Calculated properties

We ran DFT-LDA on TiPt2SSe5 [P3m1] (biaxially strained by +3% in the (0001) plane, cell otherwise fixed) (remark: doubtful: the average over energy may be far from the value at the Fermi level itself, and can even change the other way) and found that its DOS within ~0.2 eV of E_F is 0.256 states/eV per atom.
We ran hybrid DFT (HSE06) on VPt3 [P63/mmc] and found that its ΔE_f is -0.58 eV per atom. When VPt3 (I4/mmm) is measured, the formation enthalpy is -110 kJ/mol, or -0.284 eV/atom (direct synthesis calorimetry at 1473 K).
We ran r2SCAN+D3(BJ) on Nb2WSe6 [C2/m] and found that its mass density is 7.144 g/cc, its average nearest-neighbor distance is 2.538 angstrom, its cell length a is 16.30 angstrom, its cell length b is 3.437 angstrom, its unit-cell parameter c is 7.496 angstrom and its cell angle beta (conventional cell) is 111.0 deg.
When C28H24N2O4Te4 [P-1] is calculated with rVV10 (remark: doubtful), the harmonic average of the effective mass of holes over crystal directions is 1.538 m₀.
When CdZn2Te3 [P3m1] is calculated with DFT (PBEsol), the ΔE_f is -0.38 eV per atom.
We ran HSE12s on Ir8Ag [I4/mmm] and found that its theoretical E_gap is 0.00 eV.
We ran DFT (r2SCAN) on Mg5CrNi2O8 [P4/mmm] and found that its B_0 is 181 GPa.
When Cs4Cu4Tl4BiSb3 [R3m] is calculated with PET-OMat-S (machine-learned potential), the ΔE_f is -0.16 eV per atom.